Formula & Symmetry & Case & Theory & Remark & net spin moment [μB per atom] & experiment \\
\hline
PtSnV2Se8 & P3m1 & +2% biaxial strain in the (0001) plane, other dimensions held & rev-vdW-DF2 & - & 0.19 & - \\
MnFeAlSb & P21 & -1.5% uniaxial strain along [001] & GGA-PBE & - & 0.81 & - \\
Ti3Mn3Sn2 & P-6m2 & +1% uniaxial strain along [0001] & revPBE & doubtful & 0.73 & - \\
cubic Ni3Pd & Fm-3m, no. 225 & at 2.5 GPa & LDA & - & 0.44 & Ni0.75Pd0.25 (alloy, Fm-3m) at ambient pressure: saturation moment per atom 0.59 μB \\